[DFT (PBE)] ordered InAs0.5Sb0.5 (1 0 0) surface [Pmn21, #31], film thickness 4.5 Å: calculated smallest direct gap = 1.407 eV [expt.: InAs0.5Sb0.5 (alloy, zinc blende, F-43m): band gap = 0.11 eV (film, 5 K, magneto-infrared transmission)]